| Compound | Space group | Case | Method | Remark | Highest optical phonon frequency at Γ [cm-1] | lab value |
|---|---|---|---|---|---|---|
| Cs2CdS2 (cesium cadmium sulfide) | No. 72 | +1.6% (010) biaxial strain, out-of-plane dimension fixed | PBEsol | without LO-TO splitting | 261 | - |
| Br4CaCs2I2Sr | No. 139 | - | PBEsol | without LO-TO splitting | 211 | - |
| Pb2SiO4 | I4/mmm | - | HSE06 | without LO-TO splitting | 718 | - |
| intermetallic Co2CuAl | No. 225 | with the lattice vectors of Rh2CuAl | r2SCAN | doubtful; without LO-TO splitting | 263 | - |
| BeCd3Te4 (beryllium cadmium telluride) | No. 121 | - | r2SCAN | without LO-TO splitting | 408 | - |
| Al2Ga5P3Sb4 | No. 160 | at a pressure of 6 GPa | PBEsol | without LO-TO splitting | 471 | - |
| Mg2Pd3Sb (magnesium palladium antimonide) | No. 164 | -2.4% (0001) biaxial strain | HSE06 | without LO-TO splitting | 278 | - |
| TiFeO3 (titanium iron oxide) | No. 38 | - | CHGNet 0.3.0 (machine-learned potential) | without LO-TO splitting | 495 | TiFeO3 (ilmenite, R-3): highest zone-centre phonon = 681.7 cm⁻¹ (300 K, Raman spectroscopy) |
| Be3HgS3Se | No. 160 | - | PBEsol | without LO-TO splitting | 638 | - |
| Cd2OS | No. 156 | at a pressure of 1 GPa | optPBE-vdW | without LO-TO splitting | 399 | - |
| CdZnTe2 | Pmm2 | -2% biaxial strain in the (001) plane | PET-OMat-S (machine-learned potential) | without LO-TO splitting | 187 | - |
| BrCl2Sb | No. 1 | - | rVV10 | without LO-TO splitting | 267 | - |
| AlCsH6NaRb | No. 216 | -0.5% (001) biaxial strain | r2SCAN | without LO-TO splitting | 1472 | - |
| intermetallic ZrHfRu | No. 107 | - | PBEsol | without LO-TO splitting | 216 | - |
| GaPSSe3 | P1 | - | r2SCAN | without LO-TO splitting | 507 | - |
| Ag2BiAsO6 | C2 | - | PET-OMat-S (machine-learned potential) | without LO-TO splitting | 591 | - |
| LuInB2O6 | R-3 | - | r2SCAN | without LO-TO splitting | 1227 | - |
| Cd2SiO4 (cadmium orthosilicate) | No. 139 | with the lattice vectors of Sr2SiO4 | HSE06 | without LO-TO splitting | 599 | - |
| HfZn | P4/nmm | - | MACE-MPA-0 (machine-learned potential) | without LO-TO splitting | 149 | - |
| Ba2BiSbO6 | R-3 | +2% biaxial strain in the (0001) plane | PBEsol | without LO-TO splitting | 630 | - |
| In3GaAlN5 | R3m | +1.5% biaxial strain in the (10-10) plane | PET-OMat-S (machine-learned potential) | without LO-TO splitting | 714 | - |
| InAlS3 (indium aluminum sulfide) | No. 36 | - | rVV10 | without LO-TO splitting | 455 | - |
| intermetallic Ti2W3 | No. 166 | +2% (0001) biaxial strain | EAM (force field) | without LO-TO splitting | 288 | - |
| Cs2S3TeY2 | No. 156 | -1.5% (0001) biaxial strain | r2SCAN | without LO-TO splitting | 295 | - |